Calculated properties

With mBJ, we obtain for KTaO3 [Pm-3m] (+1.5% uniaxial strain along [110]) a calculated band gap of 3.4 eV. In experiments on unstrained KTaO3 (Pm-3m), the band gap is 3.6 eV (powder, diffuse reflectance absorption spectroscopy).
With r2SCAN meta-GGA, we obtain for Cu2Mg2Ba3P4 [No. 164] (remark: doubtful: the gap is so narrow that the bands may be inverted) a mean electron mass of 0.68 electron masses.